formula; symmetry; case; functional; remark; result; expt.
hexagonal Laves phase Mg2Ca; -; -; GGA-PBEsol; -; volume 27.6 Å³/atom; volume 28.74 Å³/atom (293 K, diffraction)
wadeite-type potassium tetrasilicate; -; -; PET-OMat (a learned potential that was trained on PBE), at its own relaxed structure and not DFT's; -; energy of formation -2.62 eV/atom; K2Si4O9 (P-1): formation enthalpy -4310 kJ/mol, or -2.98 eV/atom (298 K, thermochemical tables)
Cr3Si-type triniobium aluminide; -; -; r²SCAN; -; lattice constant a 5.182 Å; a = 5.187 Å (Cr3Si type)
CsSbSe2; P2_1/c, no. 14; -; revPBE; -; energy of formation -0.70 eV/atom; -
cobalt triantimonide; Im-3, no. 204; -; GGA-PBE; -; lattice constant a 9.119 Å; a = 9.034 Å (skutterudite, 298 K)
CsGdZnTe3; Cmcm; -; vdW-DF-cx; -; "lattice constant a 4.381 Å; lattice constant b 16.630 Å; lattice constant c 11.621 Å"; a = 4.416, b = 16.715, c = 11.699 Å (153 K, X-ray diffraction, on the paper's own axes)
La3CuGeSe7; P63; -; HSEsol; -; "lattice constant a 10.660 Å; lattice constant c 6.084 Å"; a = 10.725 Å (hexagonal)
NaNO2; Imm2; -; LAK; -; volume 12.4 Å³/atom; volume 13.00 Å³/atom (30 K, diffraction)
VMgLiO4; Cmcm, no. 63; -; revPBE+D3; -; volume 10.7 Å³/atom; volume 10.80 Å³/atom (293 K, diffraction)
gamma-copper iodide; F-43m, no. 216; -; BLYP; of the electrons alone, at long wavelengths; "refractive index 2.47; birefringence 0.000"; refractive index 2.346 (at 589 nm, 298 K)
hexagonal cerium sesquioxide; -; -; r2SCANh; -; calculated least direct gap 2.07 eV; band gap 2.4 eV
K4GeP4S12; C2/c, no. 15; at the r2SCAN+rVV10 geometry; mTASK; -; calculated band gap 3.22 eV; K4GeP4S12 (monoclinic): band gap 3.0 eV (single crystal)
K2AgVS4; Fddd; -; rVV10; -; calculated least direct gap 1.34 eV; -
dolomite calcium magnesium carbonate; -; -; PBE0; of the electrons alone, at long wavelengths; "refractive index 1.60; birefringence 0.162"; refractive index 1.62 (dolomite, single average value for birefringent mineral powder), size of the birefringence 0.18 (dolomite, single crystal)
Ga3CuK2Se6; C2/c, no. 15; at the r2SCAN+rVV10 geometry; B3LYP; -; calculated least direct gap 2.66 eV; -
C15 Fe2Lu; Fd-3m, no. 227; -; r2SCANh; -; "spin moment of Lu 0.56 μB; spin moment of Fe 2.83 μB"; ordered moment 1.67 μB (for Fe, polarized neutron scattering)